DFT results

crystal  space group  case  functional  remark  result  observed
orthorhombic InSb3S6  Cmc2_1  isolated sheet, 1 layer  r²SCAN+D3(BJ)  -  ionisation energy 6.1 eV  -
monoclinic W3S4Te2  Cm  Se on the Te site (Se_Te) (site 1 of 2), 1 in 6  HSE06+D3(BJ)  -  substitutional energy -0.9 eV  -
monoclinic Hg2MgSTe2  Cm  P on the Te site (P_Te) (next to 3 Hg and 1 Mg), 1 in 12  r2SCAN  -  substitutional energy 1.4 eV  -
tetragonal Ag2MgGeSe4 (100)  I-4  5.9 Å film  HSE06  -  theoretical minimum direct energy gap 2.759 eV  -
tetragonal ZnHg2Cd2Se5  I-4m2  -  PET-MAD-S 1.6 (machine-learned potential)  -  average volume per atom 28 Å³/atom  -
orthorhombic AuRb4Br3  Cmmm  neutral interstitial O (O_i), 32-atom cell, from the pure elements  SevenNet-0 (machine-learned potential)  -  defect formation enthalpy ΔH_f -0.7 eV  -
tetragonal InPd2Th2  P4/mbm  -  PET-MAD-S 1.6 (machine-learned potential)  -  E_f -0.9 eV atom⁻¹  -
monoclinic CoFe3Mn  Cm  -  HSE06  doubtful: it includes the strain energy of another functional's geometry  E_f 0.2 eV atom⁻¹  -
tetragonal Zn5CuAg4 (110)  P4/mmm  8.3 Å film  PBEsol  -  specific surface energy 1.1 J/m^2  -
tetragonal silver zinc phosphate  I-4  -  HSEsol  -  effective mass of electrons 0.45 m₀  -
TiNbMoZn  P4mm  (110) surface, 6.9 Å film  PBEsol  -  specific surface energy 2.3 J/m^2  -
rhombohedral Mn3CrTe8  R-3m  isolated sheet, 2 layers  HSE06  -  mean density of states in a window of roughly ±0.2 eV centred on E_F 0.278 states/eV per atom; spin polarization near the Fermi level 60.89 %; largest on-site spin moment 3.972 μB  -
Cu3Au-type Cu3Pt  -  Al on the Cu site (Al_Cu), 1 in 24  mTASK  -  mean density of states in a window of roughly ±0.4 eV centred on E_F 0.291 states/eV per atom  -
orthorhombic AgNCO  Cmcm  neutral N vacancy (V_N), 32-atom cell  DD-r²SCANH  -  theoretical largest energy gap near the Fermi level 2.196 eV; theoretical E_LUMO − E_HOMO 1.659 eV; net spin magnetisation per cell 1 μB; largest on-site spin moment 0.173 μB  undoped AgNCO (Cmcm): optical gap = 4.0 eV (optical)
W3Mo4  I4/mmm  neutral Mo vacancy (site 1 of 2), 35-atom cell, Mo-rich  r2SCAN  -  defect formation enthalpy ΔH_f 3.5 eV  -
tetragonal PtEuGe3 (100)  I4mm  8.9 Å film  PBEsol  -  magnetization M 1.4 μB per atom  -